DFT results

Task: estimate the HSE06 result for SbAlO3 in Cm, monoclinic.
Answer: strong-absorption onset (α = 10 μm⁻¹) 4.707 eV, spectral reflectance at 589 nm 12.11 %, 589 nm refractive index 2.067, k at 589 nm 0.000, 193 nm refractive index 2.408 and k at 193 nm 0.594

Task: estimate the r2SCAN result for Cu2CdSnSeS3 in P1, triclinic (remark: doubtful: the gap is so narrow that the bands may be inverted).
Answer: electron effective mass 0.06 mₑ

Q: What does N12 give for Ru7Al in Fm-3m, cubic (applied [110]–[001] shear of +6.75%) (remark: doubtful)?
A: The electronic density of states near the Fermi level (within about 0.2 eV) is 1.176 states/eV per atom and the strain energy per atom is 33.82 meV atom⁻¹.

Task: estimate the HSE06 result for SrTlO6Cl in P312, trigonal.
Answer: compression modulus 92 GPa

Q: What does HSE06 give for NaBaHgBi in F-43m (+0.5% biaxial strain in the (111) plane)?
A: The theoretical bandgap is 1.07 eV.

Task: estimate the HSE06 result for ordered Mg0.2Zn0.8S0.2Te0.8 in I-4m2, tetragonal.
Answer: mean atomic volume 27.8 A^3/atom

Task: estimate the HSE06 result for Co2CuAl4 in C2/m, monoclinic.
Answer: electronic density of states near the Fermi level (within about 0.2 eV) 0.248 states/eV per atom, electron spin polarization in an energy window around EF -23.91 % and largest local magnetic moment (spin contribution) 1.608 μ_B

Q: What does OFR2 give for Co2FeB2 in P4/mbm, tetragonal (remark: doubtful)?
A: The mean atomic volume is 8.3 A^3/atom.

Q: What does Stillinger-Weber (force field) give for ordered Cd0.25Hg0.75Te in Pmn2_1, orthorhombic (ε_biax = -0.75% in the (001) plane)?
A: The strain energy per atom is 0.854 meV atom⁻¹ and the ⟨σ∥⟩ (tension positive) is -0.545 GPa.

Task: estimate the N12 result for Li2RhGa in F-43m, cubic (ε_biax = +1.2% in the (001) plane) (remark: doubtful: the differences between the cells may be largely numerical noise or rounding; without LO-TO splitting).
Answer: highest-frequency Γ mode without LO–TO splitting 480 cm-1

Task: estimate the TPSS result for ordered K2Na0.25Li0.75P in Imm2, orthorhombic.
Answer: theoretical minimum vertical band gap 0.648 eV

Task: estimate the optPBE-vdW result for UCu2 in Cmcm, orthorhombic (remark: doubtful: the cell isn't fully relaxed).
Answer: mean atomic volume 17.1 A^3/atom

Q: What does MACE-MPA-0 (machine-learned potential) give for Ag2SnSe3 in Cmc21?
A: The ΔEf is -0.25 eV per atom.

Task: estimate the DD-r2SCANH result for Sr2SnBr8 in C2/m, monoclinic.
Answer: theoretical bandgap 2.85 eV

Q: What does SOGGA give for Sc5Bi4Se in I4/m, tetragonal (remark: doubtful: it includes the strain energy of another functional's geometry)?
A: The ΔEf is -0.87 eV per atom.

Q: What does DD-r2SCANH give for C7H6ClNO2 in P-1, triclinic (P = 3 GPa)?
A: The theoretical bandgap is 5.86 eV.

Task: estimate the r2SCAN result for La2Rh3Cd in R-3m, rhombohedral.
Answer: mean atomic volume 20.2 A^3/atom

Q: What does r2SCAN give for Ir4Fe in R-3m, rhombohedral (remark: doubtful: two programs disagree under PBEsol)?
A: The mean atomic volume is 13.9 A^3/atom.

Q: What does PBEsol give for Mo8Ni in I4/mmm?
A: The electronic density of states near the Fermi level (within about 0.2 eV) is 1.088 states/eV per atom, the Voigt–Reuss–Hill shear modulus is 86.39 GPa, the aggregate Young's modulus Y (VRH) is 233.9 GPa, the elastic stiffness c11 is 373.1 GPa, the elastic stiffness c12 is 212.0 GPa and the elastic stiffness c13 is 206.4 GPa.

Q: What does PET-OMat-S (machine-learned potential) give for CaNi3Si2 in P6/mmm, hexagonal (ε_biax = -2% in the (10-10) plane)?
A: The mean atomic volume is 13.7 A^3/atom.

Task: estimate the RPA@r2SCAN result for NiO2 in Fm-3m, cubic.
Answer: ΔEf -0.24 eV per atom

In the lab, CeSF (P4/nmm) shows a volume of 18.45 Å³/atom (diffraction).
Task: estimate the r2SCAN result for CeSF in P4/nmm, tetragonal.
Answer: mean atomic volume 18.3 A^3/atom

Task: estimate the TPSS result for Co3Fe in P6_3/mmc, hexagonal.
Answer: net magnetic moment μ 1.82 μB/atom

Q: What does PET-OMat-S (machine-learned potential) give for Cd3MnS3Se in P4/mmm (remark: not the ground state)?
A: The lowest zone-center optical phonon frequency (negative if imaginary) is -81.01 cm-1.